Computed values

| Crystal | Space group | Case | Method | Theoretical smallest direct gap [eV] | experiment |
|---|---|---|---|---|---|
| La4Y2O9 | C2/m | - | DFT-LDA | 3.830 | - |
| YIn4N5 | I4/m | +1.5% biaxial strain in the (001) plane | mBJ | 1.645 | - |
| MgCdZnSe3 | P3m1 | on the lattice of MgCdZnS3 | WC | 1.556 | - |
| cubic perovskite BaZrO3 | - | at 1.5 GPa | HSE03 | 4.726 | BaZrO3 (cubic perovskite, Pm-3m) at ambient pressure: smallest direct gap 4.86 eV (UV-visible transmittance) |
| PbMgSeTe | P3m1 | on the lattice of PbCdSeTe | WC | 1.449 | - |
| rutile SnO2 | P42/mnm | -2% uniaxial strain along [001] | DFT (PBEsol) | 1.013 | unstrained SnO2 (rutile, P42/mnm): band gap 3.7 eV (0 K) |
| ordered Mg0.5Zn0.5Te | P3m1 | +1% biaxial strain in the (0001) plane | HSE06 hybrid DFT | 2.031 | - |
| ordered In0.5Ga0.5N | P3m1 | -1.5% uniaxial strain along [1-100] | HSE06@PBE | 1.303 | In0.5Ga0.5N (alloy, wurtzite, P63mc): band gap 1.75 eV (film, 295 K, optical absorption) |